Computed values

## Hg3ZnSTe3 (R3m)
SevenNet-0 (machine-learned potential) results
minimum optical phonon frequency ω_min at the Γ point (imaginary modes negative): 15.11 cm^-1

## InAsSTe2 (Imm2)
vdW-DF-C09 results
remark: doubtful
near-Fermi-level density of states (DOS, window half-width ≈ 0.2 eV): 0.373 states/eV per atom

## inverse perovskite Sr3GeO (Pnma), +1.5% (001) biaxial strain, out-of-plane dimension fixed
DFT-r2SCAN results
calculated band-gap energy: 0.70 eV

## AlGa3Te3Se (Cm)
HSE06+D3 results
calculated band-gap energy: 1.44 eV

## AgScSi2 (P4/nmm)
DFT-HSE06 results
cell volume per atom: 16.8 Å³ per atom

## TlHF2 (R-3m)
DFT-PBEsol results
static dielectric constant ε0: 12.3

## Cd2MgSSe2 (P3m1)
DFT-PBEsol results
E_form: -0.76 eV atom⁻¹

## Mo6W2Nb3Ta (Immm), external pressure of 6 GPa
DFT-r2SCAN results
cell length a: 4.512 angstrom
b: 8.931 angstrom
cell parameter along the c axis: 9.538 angstrom
ρ: 12.12 g cm⁻³
mean nearest-neighbour (NN) spacing: 2.728 angstrom
shortest Nb–X distance (X in the first shell): 2.726 angstrom

## ZrSc2Ca3O9 (P-3m1)
MACE-MPA-0 (machine-learned potential) results
E_form: -2.97 eV atom⁻¹

## Co4MnTi (F-43m)
DFT-PBEsol results
cell volume per atom: 11.6 Å³ per atom

## RbI (R3m)
AFQMC results
cohesive energy: 2.801 eV atom⁻¹
measured: RbI (Fm-3m): cohesive energy = 124.6 kcal/mol

## Co2Ru3Re (Amm2)
BLYP results
near-Fermi-level density of states (DOS, window half-width ≈ 0.2 eV): 1.018 states/eV per atom

## VNbLi2S4 (P-6m2)
PBEsol+SOC results
mh* (harmonic average over directions): 0.829 m₀

## V3TaTi2C4 (P-3m1), external pressure of 12 GPa
DFT-r2SCAN results
relative volume change: -5.415 %

## C6H6N2O2 (Pna21), at 2 GPa
HSE06+D3 results
cell length a: 13.49 angstrom
b: 11.35 angstrom
cell parameter along the c axis: 3.484 angstrom
ρ: 1.720 g cm⁻³
mean nearest-neighbour (NN) spacing: 1.135 angstrom
shortest N–X distance (X in the first shell): 1.016 angstrom
measured: C6H6N2O2 (Pna21): a = 13.467, b = 11.722, c = 3.737 Å (100 K, diffraction, on the paper's own axes)

## Hf7W6O30 (P3)
DFT-PBEsol results
minimum optical phonon frequency ω_min at the Γ point (imaginary modes negative): 42.61 cm^-1

## BaIr2Tl5 (Immm), at 3 GPa
DFT-PBEsol results
cell volume per atom: 24.1 Å³ per atom

## Ti4AsSb2Bi (P2/m)
DFT-HSE06 results
calculated band-gap energy: 0.00 eV

## Fe3Mn (R-3m), +2.4% [0001] uniaxial strain
MEAM (force field) results
E_strained − E_unstrained: 5.611 meV atom⁻¹
uniaxial stress (+ tensile, − compressive): 6.154 GPa

## MnLa2CaO6 (R-3)
DFT-HSE06 results
highest spin moment of any atom: 2.750 μB

## CaRb2F2I2 (I4/mmm)
DFT-PBEsol results
minimum optical phonon frequency ω_min at the Γ point (imaginary modes negative): 36.56 cm^-1

## NbInF5 (Imma)
PET-MAD-S 1.6 (machine-learned potential) results
cell volume per atom: 18.4 Å³ per atom

## titanium(IV) selenide (TiSe2) (R-3m), biaxial ε∥ = +0.8%, (0001) plane
DFT (LDA) results
mean Fermi speed: 3.483 10⁵ m/s

## C48H20Cl4 (P-1)
optB86b-vdW results
mh* (harmonic average over directions): 4.627 m₀